Simulation summary

Ni₂IrTiGe₂ in #99
functional: DFT (PBEsol)
calculated density: 10.43 g/cm^3
average nearest-neighbor distance: 2.397 Å
lattice constant a: 3.610 Å
lattice parameter c: 6.141 Å
mean distance between the iridium site and the 9 closest atoms: 2.699 Å

Rb2Si3Te5 in C2/m
functional: HISS
V/N: 34.9 Å3/atom

Ru₄VTi₃ in #123, at the lattice parameters of Ti₃VFe₄
functional: DFT (PBEsol)
average nearest-neighbor distance: 2.506 Å
average distance from the Ru site to the atoms in its nearest-neighbour shell: 2.615 Å

Ga5Al2P4Sb3 in R3m
functional: HSE06 hybrid DFT
calculated band gap Eg: 0.26 eV

In₆Mg₂N in #225
functional: HSE06 hybrid DFT
calculated band gap Eg: 0.00 eV

WCo4NiSi9 in R3m, -3.6% uniaxial strain along [1-100], other dimensions held
functional: HISS
N(E) within ~0.4 eV of EF: 0.236 states/eV per atom

GaHg₂NaS₄ in #121, (001) plane strained biaxially by +1.5%
functional: DFT (PBEsol)
V/N: 24.2 Å3/atom

Be2SnPbAs4 in I-4, at 1 GPa
functional: HSE12s
calculated band gap Eg: 0.56 eV

YCsS₂ in #166
functional: HSE06 hybrid DFT
calculated band gap Eg: 3.11 eV

Ni₂Pd₃CoFe₂ in #160
functional: DFT (PBEsol)
N(E) within ~0.2 eV of EF: 1.005 states/eV per atom
DOS spin polarization near EF: -59.62 %
highest spin magnetic moment among all atomic sites: 2.826 Bohr magnetons

orthorhombic SnPd, uniaxial strain ε = +0.75% along [100]
functional: DFT (PBEsol)
V/N: 19.0 Å3/atom
observed: unstrained SnPd (Pnma): volume 18.74 Å³/atom (diffraction)

PtSnNbTe₆ in #146
functional: r2SCAN+rVV10
ΔEf: -0.30 eV atom⁻¹

Ca₂CN₂H₂ in #164
functional: AM05
calculated lowest direct bandgap: 3.755 eV

CuS₂O₇ in #2, at the lattice parameters of CdS₂O₇
functional: AM05
remark: doubtful: a missing or small moment may come from starting with too little spin, or none
highest spin magnetic moment among all atomic sites: 0.001 Bohr magnetons

Fe6Mg2SnPb3 in Imm2, at 9 GPa
functional: r2SCAN meta-GGA
lattice constant a: 5.237 Å
unit cell dimension b: 8.858 Å
lattice parameter c: 9.051 Å
calculated density: 8.890 g/cm^3
average nearest-neighbor distance: 2.616 Å
mean distance between the magnesium site and the 6 closest atoms: 2.617 Å

FeB-type zirconium monogermanide, (001) plane strained biaxially by -0.75%
functional: r2SCAN meta-GGA
lattice constant a: 7.047 Å
unit cell dimension b: 3.885 Å
lattice parameter c: 5.433 Å
calculated density: 7.318 g/cm^3
average nearest-neighbor distance: 2.691 Å
distance from germanium to the closest atom in its first coordination shell: 2.634 Å

TiAl2 in Cmmm
functional: EAM (force field)
V/N: 17.1 Å3/atom
observed: volume 16.09 Å³/atom (diffraction)

β-brass (ZnCu) in #221, (111) plane strained biaxially by +1.5%
functional: PET-OMAD-S (machine-learned potential)
E(ε) − E(0): 4.587 meV atom⁻¹
average of the two in-plane principal stresses (tension taken as positive): 3.871 GPa

NiBa₂F₆ in #164
functional: r2SCAN meta-GGA
V/N: 14.3 Å3/atom

Co₂Mn₂TiZr in #20
functional: PBEsol+DMFT
long-time d-shell moment in the paramagnet (maximum over sites): 0.991 Bohr magnetons
highest instantaneous on-site magnetic moment of the d electrons: 2.236 Bohr magnetons
quasiparticle mass renormalization: 1.788

MgFeMnV in #215
functional: r2SCAN meta-GGA
remark: doubtful
total magnetic moment per atom: 1.03 Bohr magnetons per atom

MnSn2TaO8 in Imm2
functional: AM05
total magnetic moment per atom: 0.33 Bohr magnetons per atom

PbBaCl₄ in #123
functional: GAM
lowest ω_opt(Γ) (< 0 if imaginary): 18.27 cm^-1
orientationally averaged electronic relative permittivity εr,∞: 3.433
direction-averaged n(0): 1.853
signed birefringence (nε − nω): -0.037

SnGe3Se3Te in Pm, +2.4% biaxial strain in the (001) plane
functional: GW (G0W0@PBE)
calculated lowest direct bandgap: 1.067 eV